MgCdZn2S4 [P-42m]; r2SCAN (remark: without LO-TO splitting); highest zone-center phonon: 357 cm⁻¹
tetragonal CsKH2I4 [I422]; r2SCAN (remark: doubtful: two programs disagree under PBEsol; without LO-TO splitting); highest zone-center phonon: 756 cm⁻¹
rhombohedral PbSnTe2 [R3m]; optB88-vdW; volume: 35.0 Å³ per atom
cubic Pt6In2N [Fm-3m]; r2SCAN; density of states within about 0.2 eV of the Fermi level: 0.599 states/eV per atom
rhombohedral NbAgCo3Ni [R3m]; PBEsol; lowest optical phonon at the zone centre (negative if imaginary): 130.2 cm⁻¹
trigonal MgYIr2Ga2 [P-3m1], biaxially strained by -1% in the (0001) plane; HSE06 (remark: without LO-TO splitting); highest zone-center phonon: 325 cm⁻¹
trigonal ZrCo2P2 [P-3m1]; PBEsol; elastic constant C33: 298.8 GPa; elastic constant C44: 105.3 GPa; Drude plasma energy (mean over directions): 4.044 eV; Drude plasma energy (in the basal plane): 3.833 eV; Drude plasma energy (along c): 4.436 eV; resistivity times mean free path, ρλ (mean over directions): 10.12 10⁻¹⁶ Ω m²
orthorhombic Au3Zn [Cmmm]; r2SCAN; volume: 16.8 Å³ per atom; vs lab value: Au3Zn (Cmce): volume 16.26 Å³/atom (diffraction)
Lu2AgP2O [C2/m]; HSE06; theoretical band gap: 0.34 eV
trigonal Hg4Zn2S3Se3 [P3m1]; LDA; volume: 24.4 Å³ per atom
Ca2MgRu2 [Immm]; PBEsol; formation energy: 0.09 eV per atom
Zr2O [P-3m1]; LDA (remark: without LO-TO splitting); highest zone-center phonon: 421 cm⁻¹
Ce2Co2Si3Ge3 [C2]; PBEsol; theoretical band gap: 0.00 eV
Nb2V2GeSi [P4mm]; MACE-MPA-0 (machine-learned potential); shear modulus (Hill average): 66.19 GPa; Young's modulus (Hill average): 173.8 GPa; elastic constant C11: 203.4 GPa; elastic constant C12: 173.6 GPa; elastic constant C13: 84.95 GPa; elastic constant C33: 299.8 GPa
orthorhombic ZrSn3O8 [Pmmm]; LMBJ; theoretical smallest direct gap: 3.489 eV
LaCaSi4 [I-4m2]; PBEsol; resistivity times mean free path, ρλ (along c): 26.46 10⁻¹⁶ Ω m²